We ran HSE06 on orthorhombic Ba3H5Cl (Cmcm) and found that its calculated band gap is 3.38 eV. When tetragonal Ba2CoRhO6 (I4/mmm) is calculated with HSE06, the calculated band gap is 0.00 eV. We ran HSE06 on monoclinic AgAuS2 (P21/c) and found that its calculated band gap is 0.85 eV. When rhombohedral Cr2Pd2C (R-3m) is calculated with r2SCAN, the calculated band gap is 0.00 eV. When La2Mg4RhAu (Amm2) is calculated with r2SCAN, the calculated band gap is 0.00 eV. We ran HSE06 on orthorhombic MnAl2AsO8 (Cmmm) and found that its calculated band gap is 0.11 eV. We ran r2SCAN on Ni3Cu2Zn2 (C2/m) and found that its calculated band gap is 0.00 eV. We ran HSE06 on Fe(AsF3)2(AsF6)2 (P21/c) and found that its calculated band gap is 4.10 eV. We ran HSE06 on monoclinic Rb3BAsP (Cc) and found that its calculated band gap is 2.28 eV. We ran r2SCAN+rVV10 on monoclinic C7H10N2O6 (P21) and found that its calculated band gap is 5.02 eV. In experiments on Co2FeGa (Fm-3m), the band gap is 0 eV (metallic, no gap). We ran r2SCAN on cubic Co2FeGa (Fm-3m) and found that its calculated band gap is 0.00 eV. We ran HSE06 on tetragonal Ca2PoF2 (I4/mmm) and found that its calculated band gap is 1.83 eV.